Volume: calculated and measured

MoC4O4F6 (P-1): calculated: r2SCAN+U+rVV10 12.66 Å³/atom | expt.: 13.44 Å³/atom (173 K, diffraction)
EuCu5In (R-3m): calculated: r²SCAN 15.82 Å³/atom; PBE+U 16.73 Å³/atom | expt.: 16.35 Å³/atom (293 K, diffraction)
L21 YAu2In: calculated: r²SCAN 20.99 Å³/atom; LDA 19.75 Å³/atom; PBE 21.46 Å³/atom; PBEsol 20.37 Å³/atom; SevenNet-l3i5 (machine-learned potential) 21.54 Å³/atom | expt.: 20.47 Å³/atom (diffraction); 20.58 Å³/atom (diffraction)
C4H6Cl4Cu4N4 (P21/c): calculated: r2SCAN+rVV10 12.59 Å³/atom | expt.: 13.04 Å³/atom (296 K, diffraction)
Eu2Cu6P5 (I4/mmm): calculated: PBE+U 15.85 Å³/atom; r²SCAN 15.31 Å³/atom | expt.: 15.72 Å³/atom (293 K, diffraction)
TeO2 (P43212): calculated: MACE-MPA-0 (machine-learned potential) 16.11 Å³/atom; PET-OMAD-S (machine-learned potential) 14.5 Å³/atom; PBEsol 14.42 Å³/atom; PBE 15.51 Å³/atom; PET-MAD-S 1.6 (machine-learned potential) 14.99 Å³/atom | expt.: 14.66 Å³/atom (diffraction)
C9H7ClN2 (P-1): calculated: r2SCAN+rVV10 9.97 Å³/atom | expt.: 10.61 Å³/atom (200 K, diffraction)
CeMg2Si2 (P4/mmm): calculated: r²SCAN 20.93 Å³/atom; PBE 20.79 Å³/atom; PBEsol 20.11 Å³/atom; SOGGA 19.89 Å³/atom; SevenNet-0 (machine-learned potential) 20.78 Å³/atom | expt.: 20.83 Å³/atom (diffraction)
MgInBr3 (Pnma): calculated: PBEsol 27.71 Å³/atom; PBE 31.11 Å³/atom; LDA 26.63 Å³/atom; r²SCAN 29.34 Å³/atom; HSE06 30.53 Å³/atom | expt.: 28.69 Å³/atom (diffraction)
Sr2FeO3Cl (P4/nmm): calculated: PET-OMat-S (machine-learned potential) 16.45 Å³/atom; r²SCAN 15.78 Å³/atom; PBE 16.26 Å³/atom; rev-vdW-DF2 15.6 Å³/atom; PBEsol 15.36 Å³/atom | expt.: 15.72 Å³/atom (diffraction)
pyrargyrite Ag3SbS3 (R3c): calculated: HSE06+D3 21.04 Å³/atom; PET-OMat-S+D3(BJ) (machine-learned potential) 21.26 Å³/atom; LDA 20.43 Å³/atom; PBEsol 21.27 Å³/atom; PET-OMAD-S (machine-learned potential) 21.28 Å³/atom | expt.: 21.91 Å³/atom (diffraction); 21.94 Å³/atom (diffraction)
Pb3O2I2 (Pnma): calculated: r²SCAN 29.88 Å³/atom; r2SCAN+rVV10 28.45 Å³/atom | expt.: 28.44 Å³/atom (diffraction)
PN9S (P21/c): calculated: r2SCAN+rVV10 15.81 Å³/atom | expt.: 16.36 Å³/atom (150 K, diffraction)
Y2AlSi2 (Immm): calculated: PBEsol 19.84 Å³/atom; PBE 20.43 Å³/atom; r²SCAN 20.36 Å³/atom; HSE06 20.24 Å³/atom; AM05 19.79 Å³/atom | expt.: 20.17 Å³/atom (diffraction)
ScP (Fm-3m): calculated: a learned potential, on a structure that the potential relaxed and DFT didn't, by a learned potential, on a structure that it relaxed and DFT didn't 18.51 Å³/atom | expt.: 18.74 Å³/atom (diffraction)
C6H8NNaO5 (Ima2): calculated: r2SCAN+rVV10 9.96 Å³/atom | expt.: 10.38 Å³/atom (293 K, diffraction)